With DFT-PBE, we obtain for K2Au2TeS (P-62m) an average volume per atom of 31.9 Å³ per atom.

Calculations on Ba4SnTeS4 (Pmn2_1) with DFT-r2SCAN yield an average volume per atom of 33.1 Å³ per atom.

Calculations on NaRh4As2Te (P4/mmm) with DFT-r2SCAN yield an average volume per atom of 17.8 Å³ per atom.

With DFT-HSE06, we obtain for Cs3Cu3P2 (R-3m) an average volume per atom of 29.5 Å³ per atom.

With r2SCAN+U, we obtain for CaFeF4 (calcium iron fluoride) (I4/mcm) an average volume per atom of 12.7 Å³ per atom.

Calculations on the Ca-Pt-Al compound Ca3Pt4Al4 (I-43m) with DFT-r2SCAN yield an average volume per atom of 20.6 Å³ per atom.

In the lab, Mg2NiH4 (C2/m) shows a volume of 9.81 Å³/atom (diffraction). With DFT-r2SCAN, we obtain for Mg2NiH4 (magnesium nickel hydride) (C2/m) an average volume per atom of 9.2 Å³ per atom.

Calculations on W3TeSe2S3 (Cmc21) with r2SCAN+rVV10 yield an average volume per atom of 20.5 Å³ per atom.

With DFT-r2SCAN, we obtain for ReRu2B5 (rhenium ruthenium boride) (P-6m2) an average volume per atom of 9.2 Å³ per atom.

Calculations on LuBiTe3 (lutetium bismuth telluride) (R3m) with r2SCAN+rVV10 yield an average volume per atom of 33.6 Å³ per atom.

Calculations on Lu2MnO4 (lutetium manganese oxide) (Fd-3m) with DFT-r2SCAN yield an average volume per atom of 13.8 Å³ per atom.

Calculations on Co2AsP5 (C2/m) with DFT-r2SCAN yield an average volume per atom of 14.7 Å³ per atom.